[SCC-DFTB+LJ (tight binding)] C12H10O2 [P2_1/c, #14]: theoretical band-gap energy = 2.84 eV
[HSE06] Ti2VMo2 [R-3m, #166], at 6 GPa: theoretical band-gap energy = 0.00 eV
[WC] SrTl2P2 [P6_3/mmc, #194]: theoretical band-gap energy = 0.00 eV
[r2SCAN] coesite (silica) [C2/c, #15], -1% biaxial strain in the (100) plane: theoretical band-gap energy = 6.59 eV [experiment: SiO2 (P3221): optical gap 8.5 eV (the onset of absorption, not the exciton's peak, at 80 K, by optical absorption, on a single crystal)]
[HSE06@PBE] lead bromochloride [Cmmm, #65]: theoretical band-gap energy = 3.35 eV
[evGW0@r2SCAN] C2I6Se [P2_1/m, #11], at 3 GPa (remark: doubtful): theoretical band-gap energy = 0.24 eV
[HSE06] Ga3P2As [Immm, #71], on the lattice of In3P2As: theoretical band-gap energy = 0.00 eV
[evGW@r2SCAN] BeZnSe2 [P1, #1]: theoretical band-gap energy = 3.96 eV
[GW (G0W0@r2SCAN)] Na2SnBrI3 [I4mm]: theoretical band-gap energy = 1.85 eV
[PBEsol+DMFT] Ni2Co3Ga [Cmmm, #65]: theoretical band-gap energy = 0.00 eV
[HSE06] Pb2GeMgTe4 [Cmmm, #65]: theoretical band-gap energy = 0.24 eV
[HISS+SOC] Ag2CdSnSTe3 [P1]: theoretical band-gap energy = 1.12 eV
[r2SCAN] CdSnAsSb [Cc], +2% uniaxial strain along [001]: theoretical band-gap energy = 0.00 eV
[r2SCAN] Cu2HgTiS2Se2 [Fmm2, #42]: theoretical band-gap energy = 0.34 eV
[r2SCAN+D3(BJ)] InTe2 [P63/mmc]: theoretical band-gap energy = 0.00 eV
[r2SCAN] Ni2S [Cmcm, #63]: theoretical band-gap energy = 0.00 eV
[PBEsol] FeIr6Cu [P4/mmm, #123], on the lattice of FePt6Cu: theoretical band-gap energy = 0.00 eV
[PBEsol+DMFT] YInRu2O7 [Imma, #74] (remark: not the ground state): theoretical band-gap energy = 0.00 eV
[HSE06] rhombohedral bismuth ferrite, +2% biaxial strain in the (11-20) plane (remark: doubtful: the k-points may have missed a band edge, or a crossing of bands): theoretical band-gap energy = 3.58 eV
[r2SCAN] zircon-type lutetium orthovanadate [I4_1/amd, #141], +0.5% uniaxial strain along [110]: theoretical band-gap energy = 3.29 eV [experiment: unstrained LuVO4 (I41/amd): band gap 3.8 eV (single crystal)]
[HSE06] Sn4C2TeSe [P-6m2, #187], at 9 GPa: theoretical band-gap energy = 0.00 eV
[HSE06] USbAsO6, 2D sheet, +2% biaxial strain in its plane: theoretical band-gap energy = 3.72 eV
[HSE06] TaW3Cu2 [Cmmm, #65], +3% uniaxial strain along [010]: theoretical band-gap energy = 0.00 eV
[PBE0] RbKCuP [P2_1/m, #11]: theoretical band-gap energy = 2.61 eV